First-principles data

At the SevenNet-l3i5 (machine-learned potential) level, NbPS<sub>4</sub> [I-4] (ε<sub>biax</sub> = +2% in the (001) plane, all other strains zero) (remark: without LO-TO splitting) shows a highest zone-center phonon of 381 cm⁻¹.
According to DFT-HSE06, Cd<sub>3</sub>Hg<sub>3</sub>SSe<sub>5</sub> [P3m1] has a calculated smallest direct gap of 0.604 eV.
At the DFT-PBE level, MgMn<sub>4</sub>O<sub>8</sub> [R-3m] (FM spin arrangement) (remark: doubtful: it includes the strain energy of another functional's geometry) shows a formation energy of -1.8 eV per atom.
According to DFT-r2SCAN, AlCu<sub>2</sub>Ru [Fm-3m] (using the ZrCu<sub>2</sub>Al cell parameters) has a density of states within about 0.2 eV of the Fermi level of 0.692 states/eV per atom and a mean Fermi velocity of 3.452 10⁵ m/s.
According to DFT-PBEsol, NbSiC2 [P3m1] has a lattice constant a of 3.207 Å, a lattice constant c of 16.36 Å, a density of 4.958 g/cm³ and a mean distance to the nearest neighbour of 1.956 Å.
According to HSE06@PBE, ZnSnO3 [C2/m] has a calculated smallest direct gap of 2.368 eV. When ZnSnO3 (R-3) is measured, the optical gap is 3.7 eV (at an unstated temperature, by optical absorption).
According to HSE06@PBE, 2H-GaS (under biaxial strain of +3% in the (0001) plane) has a calculated band gap of 1.8 eV. In the lab, unstrained GaS (P63/mmc) shows a band gap of 2.5 eV.
At the PBE+U level, Li2Mn2Nb2O9 [C2/c] shows a lattice constant a of 9.263 Å, a lattice constant b of 5.045 Å, a lattice constant c of 14.26 Å and a β of the conventional cell of 94.80 °.
According to DFT-PBEsol, AlAuO<sub>6</sub>Ti<sub>2</sub> [Pmm2] (at 10 GPa) has a volume of 11 Å³ per atom.
According to DFT-PBE, hcp Cu (ε<sub>biax</sub> = +2.4% in the (11-20) plane, all other strains zero) has a lowest optical phonon at the zone centre (negative if imaginary) of 99.30 cm⁻¹.
At the DFT-PBE level, Cd<sub>3</sub>MgO<sub>7</sub>Zn<sub>3</sub> [Cm] (-0.8% uniaxial deformation along [001]) shows an electron effective mass of 0.09 electron masses.
At the DFT-HSE06 level, beta-MnO<sub>2</sub> [P4<sub>2</sub>/mnm] (under biaxial strain of -1.2% in the (001) plane) shows a magnetic moment of 0.0 μB per atom.
At the LDA+U level, α-Fe<sub>2</sub>O<sub>3</sub> (under biaxial strain of +4.5% in the (0001) plane) (remark: doubtful: the run may have ended in a false, metastable or unconverged electronic or spin state) shows a calculated smallest direct gap of 1.948 eV. In the lab, unstrained Fe2O3 (corundum, R-3c) shows a smallest direct gap of 2.58 eV (photoelectrochemical spectral response).
According to DFT (LDA), MoO<sub>12</sub>W<sub>3</sub> [Cmmm] (+2.25% shear, axes [001] and [100]) has a calculated smallest direct gap of 0.228 eV.
At the LAK level, Ge<sub>7</sub>Pb [P3m1] shows a formation energy of 0.1 eV per atom.
According to DFT-r2SCAN, TiReS₄ [P6̄m2] (remark: doubtful: it includes the strain energy of another functional's geometry) has a formation energy of -0.9 eV per atom.
At the GFN1-xTB (tight binding) level, GeSi<sub>9</sub> [Imm2] (remark: without LO-TO splitting) shows a highest zone-center phonon of 441 cm⁻¹.
At the DFT (LDA) level, FeCoNi [I4mm] (+2% biaxial strain in the (100) plane, other dimensions held) shows a calculated band gap of 0.0 eV.
At the PET-OMat-S (machine-learned potential) level, Fe<sub>2</sub>NiPd [Pmm2] shows a lowest optical phonon at the zone centre (negative if imaginary) of 107.7 cm⁻¹.
At the DFT-PBE level, Ca3ZnCu2O6 [P2/m] (on the lattice of Ca3CdCu2O6) shows a density of states within about 0.4 eV of the Fermi level of 0.162 states/eV per atom.
At the PBE+U level, Al<sub>8</sub>Cd<sub>2</sub>GdIr<sub>2</sub> [Cmcm] shows a formation energy of -0.4 eV per atom.
According to DFT-PBE, N<sub>4</sub>Nb<sub>3</sub>Ta [Pmm2] (at 1.5 GPa) has an electron effective mass of 0.48 electron masses.
According to rSCAN, GeO<sub>8</sub>Si<sub>2</sub>Ti [Immm] has a calculated band gap of 2.1 eV.
At the vdW-DF-C09 level, Mg2SnGeO6 [R3] (+0.8% uniaxial strain along [1-100]) (remark: doubtful) shows a hole mass (harmonic mean over directions) of 1.886 m_e.